DFT results

| Crystal | Space group | Functional | Atomic volume [A^3/atom] | lab value |
|---|---|---|---|---|
| Bi2I3Cl3 | Fdd2 | r2SCAN+rVV10 | 37.7 | - |
| silver mercury tin sulfide (Ag2HgSnS4) | No. 112 | r2SCAN+rVV10 | 24.3 | - |
| Ti2FeNi intermetallic | No. 123 | DFT-r2SCAN | 13.3 | - |
| cesium yttrium selenide (CsYSe2) | No. 194 | DFT-PBE | 32.9 | - |
| RbKNa4P2 | P4/mmm | DFT-r2SCAN | 23.8 | - |
| rutile MoO2 | No. 136 | r2SCAN+U | 11.6 | volume 11.02 Å³/atom (diffraction) |
| KFe3O5 | C2/m | r2SCAN+U | 11.9 | - |
| norsethite BaMg(CO3)2 | No. 167 | DFT-PBE | 12.7 | BaMg(CO3)2 (R32): volume 12.21 Å³/atom (diffraction) |
| FeGa2 | Fmmm | DFT-r2SCAN | 16.1 | - |
| mercury zinc chromium chloride (HgZnCrCl4) | No. 82 | r2SCAN+U | 24.9 | - |
| epsilon-VO(PO4) | Cc | r2SCAN+U | 11.7 | VO(PO4) (Pnma): volume 11.87 Å³/atom (diffraction) |
| scandium gold oxide (Sc3AuO) | No. 221 | DFT-PBE | 16.8 | - |